{"formula": "Ca2Si3O8", "sg": "C2/m", "xc": "AM05", "theoretical band gap [eV]": 4.4}
{"formula": "BaZn2Si", "sg": "R3m", "xc": "r2SCAN+rVV10", "theoretical band gap [eV]": 0.0}
{"formula": "ordered Ge0.75Si0.25C", "sg": "P-6m2", "xc": "mBEEF", "theoretical band gap [eV]": 1.8}
{"formula": "sodium silver aluminum chloride (NaAg2AlCl6)", "sg": "R3", "xc": "ωB97X", "theoretical band gap [eV]": 9.3}
{"formula": "C30H12O4", "sg": "P-1", "xc": "HSE06+D3(BJ)", "theoretical band gap [eV]": 1.9, "measured": "C30H12O4 (P-1): optical gap 2.2 eV (film, UV-vis absorption onset)"}
{"formula": "ordered Mg0.25Cd0.75Se0.5Te0.5", "sg": "P3m1", "xc": "DFT (r2SCAN)", "theoretical band gap [eV]": 1.0}
{"formula": "intermetallic W2Ru5Ni", "sg": "Amm2", "case": "+1% (001) biaxial strain", "xc": "HSEsol", "theoretical band gap [eV]": 0.0}
{"formula": "Na2AgAsSeS3", "sg": "Cm", "xc": "DFT-PBEsol", "theoretical band gap [eV]": 0.8}
{"formula": "WSnS4", "sg": "Pmmn", "xc": "DFT-PBEsol", "theoretical band gap [eV]": 0.0}
{"formula": "Nb5CN4", "sg": "R-3m", "xc": "hybrid DFT (HSE06)", "theoretical band gap [eV]": 0.0}
{"formula": "Cu9In2Ge", "sg": "I4/mmm", "case": "I4/mmm order with 56% unlike pairs", "xc": "hybrid DFT (HSE06)", "theoretical band gap [eV]": 0.0}
{"formula": "HfMo2Se2Te4", "sg": "P3m1", "case": "on the lattice of TiMo2Se2Te4", "xc": "r2SCAN+rVV10", "theoretical band gap [eV]": 0.0}